1. ordered YAs0.5Sb0.5 (space group P-6m2): PET-MAD-S 1.6 (machine-learned potential) volume 27.7 Å³ per atom
2. AlB2-type molybdenum diboride: HSE06 volume 8.6 Å³ per atom [observed: volume = 8.27 Å³/atom (diffraction)]
3. Ga4Al3NAs6 (space group R3m): HSE06 volume 21.0 Å³ per atom
4. UFeS3 (space group Cmcm), +1.6% uniaxial strain along [001]: r2SCAN (remark: doubtful: it relaxed to a cell whose proportions differ from the given one's by over 8%) volume 19.3 Å³ per atom
5. ordered Hf3.5Ti0.5CN (space group Pmm2): r2SCAN volume 15.4 Å³ per atom
6. CrCo4Ga3 (space group P4/mmm): r2SCAN volume 11.6 Å³ per atom
7. VPtSe2Te2 (space group P3m1): r2SCAN+D3(BJ) volume 23.3 Å³ per atom
8. AlCuPt2W2 (space group P21/m), -3% biaxial strain in the (001) plane: PBEsol volume 14.1 Å³ per atom
9. B2In4P5Sb (space group P3m1): PBEsol volume 21.7 Å³ per atom
10. arsenic(III) chloride (AsCl3) (space group R-3), at 8 GPa: LDA volume 19.6 Å³ per atom
11. BaMnO6Os (space group P-31c): PBEsol volume 14.1 Å³ per atom
12. ordered TaRuSi0.5Ge0.5 (space group Pm): r2SCAN volume 15.1 Å³ per atom